InAlO3 (space group R3c) (-0.5% biaxial strain in the (0001) plane) was studied in HSE06, where its mean electron mass equals 0.32 m_e.

Within LDA, AgF2 (space group Cmce) (+1.5% biaxial strain in the (010) plane) is found to have a density of states within about 0.2 eV of the Fermi level of 0.556 states/eV per atom, an energy relative to the unstrained cell of 2.936 meV/atom and a mean in-plane stress, positive in tension of 2.505 GPa.

tetragonal BaGe2Rh2 (space group I4/mmm, tetragonal) was studied in PBEsol, where its density of states within about 0.2 eV of the Fermi level equals 0.287 states/eV per atom.

Within MS-B86bl, orthorhombic BaH4O4P2 (space group Ccce, orthorhombic) (under uniaxial strain of +1% in the [001] direction) is found to have a calculated band gap of 5.65 eV.

Within PBEsol, tetragonal AgAl4Ca2Pd3 (space group P-4m2, tetragonal) is found to have a calculated band gap of 0.00 eV.

Within PBEsol, rhombohedral CdS7Zn6 (space group R3m, rhombohedral) is found to have an energy of formation of -0.77 eV/atom.

Ag3BiO4 (space group Amm2) was studied in MACE-MPA-0 (machine-learned potential), where its energy of formation equals -0.42 eV/atom.

monoclinic Ag2CdS2Se2Si (space group C2, monoclinic) was studied in HSE06, where its energy of formation equals -0.51 eV/atom.

InB4P4Sb (space group Imm2) was studied in HSE06, where its calculated band gap equals 0.00 eV.

rhombohedral AgAl3Cu3 (space group R3m, rhombohedral) was studied in SevenNet-l3i5 (machine-learned potential), where its energy of formation equals -0.09 eV/atom.

trigonal O8ScSe2Tl (space group P-3m1, trigonal) was studied in PBEsol (remark: doubtful), where its hole mass (harmonic mean over directions) equals 3.568 m_e.

tetragonal CuHfRh2 (space group P4/mmm, tetragonal) was studied in r²SCAN, where its energy of formation equals -0.71 eV/atom.

Within PBEsol, trigonal NaRb2Se9Ta3 (space group P-3m1, trigonal) is found to have an energy of formation of -0.72 eV/atom.

ZnCu3S4 (space group P-43m) was studied in HSE06, where its calculated band gap equals 0.00 eV.

wolframite-type gallium tantalate was studied in HSE06, where its calculated band gap equals 5.20 eV. In experiments on it, the band gap is 4.61 eV (powder, diffuse reflectance).

rhombohedral ordered In0.5Ga0.25Al0.25P (space group R3m, rhombohedral) was studied in r²SCAN, where its energy of formation equals -0.46 eV/atom.

trigonal C7Sn9 (space group P3m1, trigonal) was studied in r2SCAN+rVV10, where its density of states within about 0.4 eV of the Fermi level equals 0.257 states/eV per atom.

C15 uranium dialuminide (ε = +2.4% along [001], all other strain components zero) was studied in PET-OMat-S (machine-learned potential) (remark: without LO-TO splitting), where its top optical phonon equals 409 cm-1.

Within HSE12s, monoclinic C8H6N2S6 (space group P2_1/c, monoclinic) (at 1 GPa) is found to have a calculated band gap of 1.02 eV.

monoclinic Pt2S8SnTi (space group C2/m, monoclinic) (under uniaxial strain of -0.8% in the [001] direction) was studied in PBEsol, where its energy relative to the unstrained cell equals 0.328 meV/atom and its uniaxial stress, positive in tension equals -0.560 GPa.

orthorhombic Ba2CdS3 (space group Pnma, orthorhombic) (+3.6% shear deformation between [100] and [001]) was studied in r²SCAN, where its mean distance to the nearest neighbour equals 2.757 Å, its shortest distance from Cd to its first shell of neighbours equals 2.525 Å and its longest distance from Cd to its first shell of neighbours equals 2.583 Å.

Within PBEsol, thortveitite-type magnesium pyroarsenate (ε = +2% along [010], all other strain components zero) is found to have a mean electron mass of 0.39 m_e.

orthorhombic AuCu2Pd6Sn3 (space group Pmmm, orthorhombic) (-0.75% (010) biaxial strain) was studied in BEEF-vdW, where its density of states within about 0.4 eV of the Fermi level equals 0.474 states/eV per atom, its energy relative to the unstrained cell equals 0.860 meV/atom and its mean in-plane stress, positive in tension equals -0.847 GPa.

Within PET-MAD-S 1.6 (machine-learned potential), rhombohedral Be3Cd5Se6Te2 (space group R3m, rhombohedral) is found to have an elastic constant C44 of 16.34 GPa, a Poisson's ratio (Hill average) of 0.340, a longitudinal speed of sound in a polycrystal of 3.707 km/s, a transverse speed of sound in a polycrystal of 1.828 km/s and an elastic Debye temperature of 206.8 K.